HSE06+D3 gives C₁₀H₇F₂N₃O [No. 2] (under an applied pressure of 2 GPa) an average volume per atom of 9.1 Å3/atom. In the lab, C10H7F2N3O (P-1) at ambient pressure shows a volume of 10.66 Å³/atom (294 K, diffraction).

r²SCAN predicts that In₄AgPd₃Ca₂ [No. 115] has an average volume per atom of 22.6 Å3/atom.

GGA-PBEsol predicts that In2Ga5P5Sb2 [R3m] (at 0.5 GPa) has an average volume per atom of 23.7 Å3/atom.

rVV10 predicts that C₂H₆N₁₀S₂ [No. 2] (+1% biaxial strain parallel to (001)) has an average volume per atom of 10.8 Å3/atom.

HSE gives TlBa₂SbO₆ [No. 225] (-1.5% biaxial strain parallel to (001)) an average volume per atom of 14.6 Å3/atom.

GGA-PBEsol predicts that WAl2 [P6422] (at 4 GPa) has an average volume per atom of 14.8 Å3/atom.

r²SCAN predicts that TiNi3 [P63/mmc] has an average volume per atom of 11.4 Å3/atom.

GGA-PBEsol gives Co4PdSi5 [P4/m] an average volume per atom of 11.1 Å3/atom.

r2SCAN-L predicts that MoAs2 [Cmc21] has an average volume per atom of 17.4 Å3/atom. In experiments on MoAs2 (C2), the volume is 16.77 Å³/atom (diffraction).

GGA-PBEsol gives Cd₂PbSeTe₂ [No. 156] (under an applied pressure of 1 GPa) an average volume per atom of 34.5 Å3/atom.

GFN1-xTB (tight binding) predicts that Mo₃TaSe₈ [No. 187] (+0.8% biaxial strain parallel to (0001)) (remark: doubtful: it relaxed to a cell whose proportions differ from the given one's by over 8%) has an average volume per atom of 20.1 Å3/atom.

GGA-PBEsol predicts that AlTi₂BaO₆ [No. 8] (uniaxially strained by +2% along [001]) has an average volume per atom of 11.1 Å3/atom.